Simulation summary

MoNbTi in Fmm2 / GGA-PBE / mass density 7.78 g/cm3 / formation energy ΔEcp relative to the most competing phases 32 meV per atom / E_coh 6.23 eV atom⁻¹ / DOS at EF 1.29 per eV per atom
NbNaCl6 in P312 / r2SCAN+rVV10 / V/N 25.4 A^3/atom [experiment: NbNaCl6 (P21/c): volume 26.04 Å³/atom (diffraction)]
CrLiTe2 in P-3m1 / r2SCAN+rVV10 / maximum local magnetic moment 3.18 Bohr magnetons / saturation magnetisation μ_0M_s 0.00 T / E(lowest non-FM order) − E(FM) -4 meV per magnetic atom [experiment: ordered moment 2.36 μB (for Cr, 4 K, neutron powder diffraction)]
VNaF3 in R3c / r2SCAN+U / formation enthalpy -3.00 eV atom⁻¹